crystal; space group; case; observed; method; remark; result
NbPtGe; P2_1/m; -; -; r²SCAN; -; average volume per atom 16.2 Å³/atom
C-type lutetium pyrosilicate; -; at 16 gigapascals; Lu2Si2O7 (C2/m) at ambient pressure: volume = 12.51 Å³/atom (293 K, diffraction); PBE0-1/3; -; average volume per atom 11.4 Å³/atom
W2O2I3Br5; P1; -; -; r²SCAN; doubtful; directionally averaged hole effective mass (harmonic mean) 0.826 m_e
Pt2Se3Te; P3m1; at 1 GPa; -; rVV10; -; average volume per atom 22.4 Å³/atom
Ca2RuGaN; P4/mmm; -; -; HSE06; -; average volume per atom 18.6 Å³/atom
Ba3S2Se; P-3m1; -; -; PET-MAD-S 1.6 (machine-learned potential); -; K_0 43 GPa
PbCdO2; Pnma; at 8 gigapascals; -; PBEsol; -; static ε_r 28.8
TaHfS3Se; P3m1; -; -; r²SCAN+rVV10; -; average volume per atom 21.5 Å³/atom
montroydite (mercury(II) oxide); Pnma; -; -; PET-MAD-S 1.6+D3(BJ) (machine-learned potential); -; ΔE relative to P3221 -1.43 meV atom⁻¹
TiNbO4; I-4m2; +2% uniaxial strain along [001]; -; PBEsol+DMFT; -; calculated band gap 0.00 eV
Ga3P2Sb; I-4m2; -; Ga3P2Sb (alloy, F-43m): highest zone-centre phonon = 335 cm⁻¹ (film, Raman scattering); r²SCAN; without LO-TO splitting; highest-frequency Γ mode without LO–TO splitting 353 cm-1
Mn2Fe2PdNi; P2/m; -; -; HSE06; -; E_form -0.11 eV atom⁻¹
W3MoSe2Te6; P3m1; -; -; optB88-vdW; -; calculated band gap 0.32 eV
MnNi3Ga2; P-3m1; +1.5% equibiaxial strain in (0001); -; AM05; -; net spin moment 0.66 μ_B/atom
La6SbPSe4; C2/m; -; -; PBEsol; -; average volume per atom 28.2 Å³/atom
ScGa2AlN4; P2/m; -; -; MACE-MPA-0 (machine-learned potential); -; K_0 213 GPa
Li5AgCu4; Cmmm; -; -; PET-MAD-S 1.6 (machine-learned potential); -; E_form -0.02 eV atom⁻¹
BaCa3CdTe5; Cm; -; -; PBEsol; -; calculated band gap 1.34 eV
Zr6PtPd; Pm-3; -; -; PBEsol; without LO-TO splitting; highest-frequency Γ mode without LO–TO splitting 240 cm-1
PbYAgS2Se; Cmcm; fixed BaYAgS2Se cell; -; PBEsol; -; lowest optical phonon frequency at Γ (imaginary shown as negative) -47.86 cm-1
Cu2ZnGeTe2Se2; P1; -; -; BEEF-vdW; -; E_form -0.27 eV atom⁻¹
TiGeO4; I-4m2; -; -; rigid-ion Morse (force field); without LO-TO splitting; highest-frequency Γ mode without LO–TO splitting 814 cm-1
Rh2O3(II)-type gallium(III) oxide; -; -; -; HSE06; -; largest Ga–ligand distance in the first coordination shell 2.131 Å
low cristobalite (silicon dioxide); -; -; -; PBEsol; -; lowest optical phonon frequency at Γ (imaginary shown as negative) 45.37 cm-1